Cs2NaBiF6 (Fm-3m): theory against experiment

### Lattice constant a
| source | value | notes |
|---|---|---|
| LDA | 8.926 Å | calculated |
| measured | 9.19 Å | diffraction |

### Volume
| source | value | notes |
|---|---|---|
| LDA | 17.78 Å³/atom | calculated |
| optB88-vdW | 19.34 Å³/atom | calculated |
| r²SCAN | 19.11 Å³/atom | calculated |
| CHGNet 0.3.0 (machine-learned potential) | 20.22 Å³/atom | calculated |
| measured | 19.40 Å³/atom | diffraction |